Calculated properties

| compound | space group | system | observed | functional | remark | result |
|---|---|---|---|---|---|---|
| KNb$_3$O$_8$ (potassium triniobate) | Cmcm | - | - | DFT (PBEsol) | the highest polar mode's | Γ-point TO mode frequency 976 cm⁻¹ |
| IrSn2 | Fm-3m | - | - | AM05 | - | enthalpy of formation -0.29 eV/atom |
| honeycomb lithium iridate | - | - | bulk modulus 106 GPa (single crystal, synchrotron single-crystal XRD to 3.8 GPa) | r²SCANh | - | compression modulus 140 GPa |
| LiMnPO4 | Pnma | - | - | BLYP | in its own antiferromagnetic order | net spin moment 0.00 μB/atom |
| oldhamite (calcium sulphide) | - | - | band gap 4.41 eV | HSE06+D3 | - | theoretical band gap 3.29 eV |
| HT-LCO | - | - | formation enthalpy -678.1 kJ/mol (powder, 298 K, high-temperature oxide melt drop solution calorimetry) | B3LYP | - | enthalpy of formation -1.84 eV/atom |
| CuF (cuprous fluoride) | F$\bar{4}$3m | - | - | revPBE | - | net spin moment 0.00 μB/atom |
| α-silver gallium oxide | R$\bar{3}$m | - | a = 2.991, c = 18.555 Å (3-layer polytype, powder XRD) | LAK | - | lattice constant a 3.034 angstrom; c-axis length 18.854 angstrom |
| D8m pentavanadium trisilicide | - | - | formation enthalpy -395 kJ/mol | revPBE+D3 | - | enthalpy of formation -0.72 eV/atom |
| Mn3O4 | I41/amd | - | - | r2SCAN meta-GGA | the highest polar mode's | Γ-point TO mode frequency 590 cm⁻¹ |
| Cs5P5Se12 | P-4 | - | volume 33.46 Å³/atom (292 K, diffraction) | DFT (PBE) | - | cell volume per atom 36.3 Å³ per atom |
| orthorhombic lithium copper vanadate | - | - | static permittivity 7.4 (single crystal, along a, 2 K, linear background of quasi-static polarisation loops) | r²SCAN+rVV10, with HSE06's ε∞ | - | static ε$_r$ 11.2 |
| titanium aluminum carbide 312 MAX phase | - | - | bulk modulus 165 GPa (295 K) | PET-OMAD, Reuss's bound at 300 K, on a structure that the potential relaxed and DFT didn't | - | compression modulus 145 GPa |
| rock-salt barium sulphide | - | cell and ions relaxed in r2SCAN+rVV10 | band gap 3.81 eV (NaCl type, single crystal, 2 K, indirect, X conduction band to Γ valence band) | G0W0@r²SCAN | - | theoretical band gap 3.87 eV |
| Mn3Sn | P63/mmc | - | - | r²SCAN+D3 | - | longitudinal sound speed 4.24 km s⁻¹; transverse acoustic velocity 2.44 km s⁻¹; characteristic Debye temperature Θ 318 K |
| zircon-type gadolinium vanadate | - | - | - | r²SCAN+D4 | - | C33 316 GPa; C44 46.3 GPa; C66 14.0 GPa |
| MgNb2O6 | Pbcn | - | - | B3LYP | of the electrons alone, at long wavelengths | index of refraction (n) 2.07; birefringence Δn 0.174 |
| w-indium(III) nitride | - | - | a = 3.548 Å (wurtzite, 298 K) | r²SCAN0 | - | lattice constant a 3.522 angstrom; c-axis length 5.671 angstrom |
| K$_4$Ge(P$_2$S$_6$)$_2$ | C2/c | - | - | B3LYP | it relaxed far from the starting structure | enthalpy of formation -0.76 eV/atom |
| Fe$_2$CoGa | F$\bar{4}$3m | - | - | revTPSS | - | lattice constant a 5.642 angstrom |
| chalcopyrite CdGeP2 | I-42d | - | formation enthalpy -0.252 eV/atom | rVV10 | - | enthalpy of formation -0.11 eV/atom |
| L21 Ni$_2$MnGa | - | - | a = 5.822 Å (L2_1, single crystal) | HSEsol | - | lattice constant a 5.794 angstrom |
| K$_3$Cr$_2$P$_3$S$_{12}$ | P2$_1$/c | - | - | vdW-DF3-opt2 | it relaxed far from the starting structure; in its own antiferromagnetic order | net spin moment 0.00 μB/atom |
| rock-salt lanthanum monoselenide | - | - | a = 6.066 Å (NaCl type) | r²SCAN+rVV10 | - | lattice constant a 6.080 angstrom |